Computed values

[HSE06 hybrid DFT] Fe4PdCo2 (I4mm), (110) biaxial strain, ε∥ = +1.6%, ε⊥ = 0: theoretical band gap = 0.0 eV
[rMS-RPBEl] Pt2Zr2Se7Te (P3m1): theoretical band gap = 0.0 eV
[PBE0] SnBa4Br10 (I4/m): theoretical band gap = 5.1 eV
[r²SCANh] YLaO2Te (I4mm): theoretical band gap = 2.5 eV
[HSE06 hybrid DFT] AgCu3Zr2Si4 (C222): theoretical band gap = 0.0 eV
[PBEsol+D3(BJ)] BiBaPO6 (P312): theoretical band gap = 1.2 eV
[DD-r²SCANH] Ne (Fm-3m): theoretical band gap = 22.7 eV; vs expt.: Ne (Fm-3m): band gap = 21.58 eV (at an unstated temperature, by optical transmission, on a film)
[HSE06 hybrid DFT] AgCo4Ni3 (P3m1), -2.25% biaxial strain in the (0001) plane, other dimensions held: theoretical band gap = 0.0 eV
[DD-r²SCANH] C6H14P4O4Te2 (P-1), (001) biaxial strain, ε∥ = +2.4%, ε⊥ = 0: theoretical band gap = 1.8 eV
[DFT (PBEsol)] MoIr3Pt2 (C2/m): theoretical band gap = 0.0 eV
[PBEsol+DMFT] InMo3O9 (P6mm): theoretical band gap = 0.0 eV
[DFT (PBEsol)] Al2YLaO6 (Imm2): theoretical band gap = 4.1 eV
[DFT (PBEsol)] Os4LaAs12 (Im-3), under 6 GPa pressure: theoretical band gap = 0.0 eV; vs expt.: Os4LaAs12 (filled skutterudite, Im-3) at ambient pressure: band gap = 0 eV (a metal, no gap)
[DFT (PBEsol)] Sr2NaAuO4 (P4/mmm): theoretical band gap = 1.5 eV
[DFT-LDA] CaGeS2O8 (R-3m): theoretical band gap = 3.7 eV
[sX-LDA] VNbO5 (P4/nmm): theoretical band gap = 3.0 eV
[DD-RSH-CAM] MoS2 (P-6m2), +1.5% equibiaxial strain in (0001): theoretical band gap = 1.5 eV
[r2SCAN meta-GGA] ErCuO3 (R-3c) (remark: not the ground state): theoretical band gap = 0.0 eV
[HSEsol] Sn4Ni3 (C2/m): theoretical band gap = 0.0 eV; vs expt.: band gap = 0 eV (metallic, no gap)
[r2SCAN meta-GGA] AmOCl (P4/nmm) (remark: doubtful): theoretical band gap = 0.0 eV
[r²SCAN+SOC] SnZnMg (P6_3/mmc), using the MgZnGe cell parameters: theoretical band gap = 0.0 eV
[r²SCAN-L] ferroelectric NbLiO3, [0001], [11-20] shear strain component = +2.25%: theoretical band gap = 3.7 eV; vs expt.: unstrained NbLiO3 (R3c): optical gap = 3.81 eV (optical absorption)
[DFT (PBEsol)] InPdZrLi (P4/nmm): theoretical band gap = 0.0 eV
[rev-vdW-DF2] NbSiSe (P4/nmm), +1.6% equibiaxial strain in (001): theoretical band gap = 0.0 eV